Computed values

Q: What does PBE give for Mn2Zn (No. 191)?
A: The largest atomic moment is 2.52 μB, the magnetisation is 0.00 T, the size of the spin polarisation at Fermi level is 0.0 % and the lead of parallel spins over the best other order is -197 meV per magnetic atom.

Q: What does r2SCAN give for ScHfFe3Ga (No. 164)?
A: The largest atomic moment is 2.42 μB, the magnetisation is 0.00 T, the size of the spin polarisation at Fermi level is 0.0 % and the lead of parallel spins over the best other order is -33 meV per magnetic atom.

Task: estimate the r²SCAN+U+rVV10 result for CuVBr4 (No. 2).
Answer: largest atomic moment 1.95 μB, magnetisation 0.16 T and lead of parallel spins over the best other order 9.4 meV per magnetic atom

Q: What does r²SCAN+U+rVV10 give for VTcBr6 (No. 84)?
A: The largest atomic moment is 2.34 μB, the magnetisation is 0.00 T and the lead of parallel spins over the best other order is -178 meV per magnetic atom.

Q: What does r²SCAN+rVV10 give for NaBiV2O6 (No. 99)?
A: The largest atomic moment is 0.69 μB, the magnetisation is 0.00 T and the lead of parallel spins over the best other order is -13 meV per magnetic atom.

Q: What does r2SCAN give for Ti9Os3Rh4 (No. 221)?
A: The largest atomic moment is 0.65 μB, the magnetisation is 0.00 T, the size of the spin polarisation at Fermi level is 0.0 % and the lead of parallel spins over the best other order is -20.1 meV per magnetic atom.

Q: What does r2SCAN give for VMnFeGe (No. 216)?
A: The largest atomic moment is 3.18 μB, the magnetisation is 0.91 T and the size of the spin polarisation at Fermi level is 58 %.

Task: estimate the r2SCAN result for CsLiFe2O4 (No. 4).
Answer: largest atomic moment 3.52 μB, magnetisation 0.00 T and lead of parallel spins over the best other order -416 meV per magnetic atom

Task: estimate the r2SCAN result for CsPd3PbS2 (R-3m).
Answer: largest atomic moment 0.20 μB, magnetisation 0.05 T, size of the spin polarisation at Fermi level 1 % and lead of parallel spins over the best other order 0.0 meV per magnetic atom

Measurements on Li2Fe(SO4)2 (P21/c) find an ordered moment of 3.23 μB (for Fe, 1.85 K, neutron powder diffraction).
Task: estimate the r2SCAN result for Li2Fe(SO4)2 (C2).
Answer: largest atomic moment 3.46 μB, magnetisation 0.00 T and lead of parallel spins over the best other order -4.5 meV per magnetic atom

Task: estimate the r²SCAN+U result for K3CoO2(O2) (No. 51).
Answer: largest atomic moment 2.30 μB, magnetisation 0.30 T, size of the spin polarisation at Fermi level 100 % and lead of parallel spins over the best other order 25 meV per magnetic atom

Task: estimate the r2SCAN result for Eu4PdPt3 (No. 6).
Answer: largest atomic moment 6.73 μB, magnetisation 1.66 T, size of the spin polarisation at Fermi level 86 % and lead of parallel spins over the best other order 14 meV per magnetic atom